BAlSb2 (space group R3m), -1% biaxial strain in the (0001) plane by DFT (PBE) -> DOS near E$_{F}$ (about ±0.2 eV) 0.063 states/eV per atom, strain energy 1.994 meV per atom, mean biaxial stress (tension positive) -1.319 GPa
NbRuN2Br2 (space group P-6m2) by PET-OMat-S (machine-learned potential) (remark: doubtful: it relaxed to a cell whose proportions differ from the given one's by over 8%) -> compression modulus 55 GPa
GaAl3N4 (space group P3m1), -0.8% uniaxial strain along [0001] by PBE0 -> computed direct gap E$_{g}$,dir 5.687 eV [measured: Al0.75Ga0.25N (alloy, wurtzite, P63mc): band gap = 5.25 eV (film, 300 K, deep-UV photoluminescence)]
α-GeSe, -4.5% [001] uniaxial strain, lateral dimensions fixed by DFT (LDA) -> computed direct gap E$_{g}$,dir 0.598 eV [measured: unstrained GeSe (Pnma): smallest direct gap = 1.15 eV (single crystal, room-temperature absorption)]
PbZrSi$_{2}$O$_{8}$ (space group Pmmm) by DFT (PBE) -> computed direct gap E$_{g}$,dir 0.227 eV
SnGaV$_{6}$ (space group Pm$\bar{3}$), spin polarization neglected by DFT (PBEsol) -> a-axis lattice constant 4.814 Å, mass per unit volume 7.354 g/cm^3, ⟨d$_{NN}$⟩ 2.382 Å
AgAsSe$_{2}$ (space group R$\bar{3}$m), at 2 GPa by SevenNet-l3i5 (machine-learned potential) -> cell volume per atom 21 A^3/atom [measured: AgAsSe2 (R-3m) at ambient pressure: volume = 22.54 Å³/atom (diffraction)]
CoC$_{2}$N$_{2}$S$_{2}$, two-dimensional structure by DFT (r2SCAN) (remark: doubtful) -> IP 6.0 eV
kesterite-type ZnCu$_{2}$GeSe$_{4}$ by PET-MAD-S 1.6 (machine-learned potential) -> cell volume per atom 22 A^3/atom [measured: ZnCu2GeSe4 (I-42m): volume = 21.73 Å³/atom (diffraction)]
ZnSnO$_{2}$ (space group P4mm), at 4 GPa by SevenNet-0+D3(BJ) (machine-learned potential) -> cell volume per atom 14 A^3/atom
Ga$_{2}$TeS (space group R$\bar{3}$m), +0.5% (10$\bar{1}$0) biaxial strain by DFT (PBEsol) -> DOS near E$_{F}$ (about ±0.2 eV) 0.419 states/eV per atom, average electron speed at the Fermi level 8.511 10⁵ m/s, strain energy 0.289 meV per atom, mean biaxial stress (tension positive) 0.512 GPa
GeSi$_{4}$ (space group R3m) by RPBE -> m$_{e}$* 0.28 m0
Cd$_{4}$S$_{3}$Se (space group Pm) by DFT (PBEsol) -> m$_{e}$* 0.10 m0
AlBNP (space group P3m1) by r2SCAN+rVV10 -> cell volume per atom 13 A^3/atom
Cr$_{4}$FeMgO$_{8}$ (space group Imm2), uniaxial strain ε = +1.5% along [100] by DFT (PBE) -> a-axis lattice constant 6.060 Å, b lattice parameter 5.980 Å, lattice parameter c 8.190 Å, mass per unit volume 4.656 g/cm^3, ⟨d$_{NN}$⟩ 1.989 Å, shortest center-to-vertex distance in the Fe coordination polyhedron 1.975 Å
TiNbO4 (space group I-4m2), +1.2% biaxial strain in the (001) plane by DFT (PBE) -> out-of-plane strain normal to (001) -1.878 %
Ga$_{3}$PAs$_{2}$ (space group P6$_{3}$mc) by PBE0@PBE -> computed direct gap E$_{g}$,dir 2.229 eV
Ta2Nb3C2N3 (space group Amm2) by SevenNet-0 (machine-learned potential) -> formation energy from the elements -0.7 eV atom⁻¹
TiTa2NbC4 (space group R3m), +2% biaxial strain in the (0001) plane by PET-MAD-S 1.6 (machine-learned potential) -> strain energy 11.29 meV per atom, mean biaxial stress (tension positive) 8.291 GPa
K4ZnPAs (space group R3m) by HSE06@PBE -> computed direct gap E$_{g}$,dir 1.455 eV
SnAl2 (space group P6222) by PET-OMat-S (machine-learned potential) (remark: without LO-TO splitting) -> highest phonon wavenumber at q = 0 (without LO–TO splitting) 192 cm-1
SnGeS$_{2}$ (space group Pmn2$_{1}$), +1.8% shear, axes [001] and [100] by rev-vdW-DF2 (remark: doubtful) -> m$_{e}$* 0.30 m0
Ga$_{2}$AsBi (space group P$\bar{4}$m2) by DFT (r2SCAN) -> mass per unit volume 7.793 g/cm^3, ⟨d$_{NN}$⟩ 2.743 Å, a-axis lattice constant 5.313 Å, lattice parameter c 3.196 Å, mean distance between the gallium site and the 8 closest atoms 3.028 Å
Ge2Si3 (space group Imm2) by DFT (PBEsol) -> cell volume per atom 21 A^3/atom